{"compound": "Ca2N2Zn", "space_group": "I4/mmm", "method": "r2SCAN+rVV10", "volume [Å³ per atom]": 15.8, "measured": "volume = 16.26 Å³/atom (diffraction)"}
{"compound": "Ba3Cl2Lu2O5", "space_group": "I4/mmm", "method": "HSE06+D3", "net magnetic moment μ [μB/atom]": 0.00}
{"compound": "Cd(OH)2·H2O", "space_group": "Pmn2_1", "method": "r2SCAN+D3", "volume [Å³ per atom]": 8.6}
{"compound": "CGdOs2P", "space_group": "Cmcm", "method": "r²SCAN", "ρ [g cm⁻³]": 12.92, "energy relative to competing phases [meV per atom]": 152, "cohesive energy (E_coh) [eV/atom]": 6.82, "DOS at the Fermi level [per eV per atom]": 0.32}
{"compound": "BCoW", "space_group": "Pnma", "method": "r²SCAN", "ρ [g cm⁻³]": 13.92, "energy relative to competing phases [meV per atom]": -16, "cohesive energy (E_coh) [eV/atom]": 6.67, "DOS at the Fermi level [per eV per atom]": 0.20, "measured": "density = 13.69 g/cm³"}
{"compound": "Cl2MgO8", "space_group": "P-3", "method": "vdW-DF-cx", "heat of formation [eV/atom]": -0.52, "measured": "Cl2MgO8 (P21/c): formation enthalpy = -135.97 kcal/mol (298 K)"}
{"compound": "Bi2CdSe4", "space_group": "C2/m", "method": "r2SCAN+rVV10", "shear modulus [GPa]": 15.6, "Young modulus [GPa]": 41}
{"compound": "Be2Ru", "space_group": "P-62m", "method": "r²SCAN", "heat of formation [eV/atom]": -0.43}
{"compound": "Gd2O2Se", "space_group": "P-3m1", "method": "r²SCAN", "volume [Å³ per atom]": 18.0, "measured": "volume = 17.81 Å³/atom (diffraction)"}
{"compound": "PdBe5", "space_group": "F-43m", "method": "r²SCAN", "ρ [g cm⁻³]": 4.72, "cohesive energy (E_coh) [eV/atom]": 4.17, "DOS at the Fermi level [per eV per atom]": 0.15, "measured": "PdBe5 (phase not stated): density = 4.67 g/cm³ (X-ray density)"}
{"compound": "elpasolite Cl6Cs2EuNa", "method": "GGA-PBE", "ρ [g cm⁻³]": 3.26, "energy relative to competing phases [meV per atom]": -10, "cohesive energy (E_coh) [eV/atom]": 3.34, "DOS at the Fermi level [per eV per atom]": 1.10}
{"compound": "CoGe2Y", "space_group": "Cmcm", "method": "r²SCAN", "ρ [g cm⁻³]": 6.95, "energy relative to competing phases [meV per atom]": 0, "cohesive energy (E_coh) [eV/atom]": 4.76, "DOS at the Fermi level [per eV per atom]": 0.43}
{"compound": "Fe2Li2Ni3O7", "space_group": "Cm", "method": "r2SCAN+U", "heat of formation [eV/atom]": -1.63}
{"compound": "CoSnY", "space_group": "Pnma", "method": "GGA-PBE", "ρ [g cm⁻³]": 7.20, "energy relative to competing phases [meV per atom]": 14, "cohesive energy (E_coh) [eV/atom]": 4.62, "DOS at the Fermi level [per eV per atom]": 0.77}
{"compound": "CsCl-type CaHg", "space_group": "Pm-3m", "method": "r²SCAN", "ρ [g cm⁻³]": 7.55, "energy relative to competing phases [meV per atom]": -86, "cohesive energy (E_coh) [eV/atom]": 1.88, "DOS at the Fermi level [per eV per atom]": 0.54}
{"compound": "AgMnO4", "space_group": "I-42m", "method": "r2SCAN+rVV10", "volume [Å³ per atom]": 13.1, "measured": "AgMnO4 (P21/c): volume = 13.95 Å³/atom (diffraction)"}
{"compound": "LaP", "space_group": "P63/mmc", "method": "GGA-PBE", "volume [Å³ per atom]": 27.3, "measured": "LaP (Fm-3m): volume = 27.34 Å³/atom (diffraction)"}
{"compound": "FLi", "space_group": "P4_2/mnm", "method": "r²SCAN", "net magnetic moment μ [μB/atom]": 0.00}
{"compound": "L10 RhV", "method": "GGA-PBE", "net magnetic moment μ [μB/atom]": 0.00}
{"compound": "CdRh4Y", "space_group": "F-43m", "method": "r²SCAN", "net magnetic moment μ [μB/atom]": 0.00}
{"compound": "CePt2Sn2", "space_group": "P4/nmm", "method": "GGA-PBE", "ρ [g cm⁻³]": 11.14, "energy relative to competing phases [meV per atom]": 32, "cohesive energy (E_coh) [eV/atom]": 5.14, "DOS at the Fermi level [per eV per atom]": 1.37}
{"compound": "AlAu2InSe4", "space_group": "I222", "method": "r2SCAN+rVV10", "volume [Å³ per atom]": 25.2}
{"compound": "O3SiZn", "space_group": "Cc", "system": "no spin", "method": "r²SCAN", "heat of formation [eV/atom]": -2.39, "measured": "O3SiZn (phase not stated): formation enthalpy = -2.612 eV/atom (298 K)"}
{"compound": "OsZr", "space_group": "Pm-3m", "method": "r²SCAN", "heat of formation [eV/atom]": -0.62}